Simulation summary

GGA-PBE gives monoclinic SiGe$_{5}$Sb$_{8}$ [Pm, No. 6] a density of states within about 0.4 eV of the Fermi level of 0.306 states/eV per atom.

In the lab, BP (F-43m) shows a smallest direct gap of 4.25 eV (film, photo- and electroreflectance). GFN1-xTB (tight binding) gives wurtzite boron monophosphide (+3% strain along the [11-20] axis, no transverse cell relaxation) a theoretical smallest direct gap of 2.395 eV.

vdW-DF2 gives Li2FeO3 [Cmc21] a net moment of 0.00 μB per atom.

GGA-PBE predicts that monoclinic caustic soda ((001) in-plane biaxial strain of +2%) (remark: doubtful) has a hole mass (harmonic mean over directions) of 1.424 m_e.